Computed values

niobium chromium boride (Nb2CrB2) in P4/mbm, No. 127 was studied in OFR2, where its average volume per atom equals 11.3 Å3/atom.
MgTe in P42/mnm was studied in r2SCAN, where its average volume per atom equals 35.2 Å3/atom. In the lab, MgTe (P63mc) shows a volume of 33.00 Å³/atom (diffraction).
Within PBEsol, titanium copper silver sulfide (Ti3Cu2AgS8) in R-3m, No. 166 is found to have an average volume per atom of 17.6 Å3/atom.
SrRu2Ge2 in I4/mmm was studied in MACE-MPA-0 (machine-learned potential), where its average volume per atom equals 20.1 Å3/atom.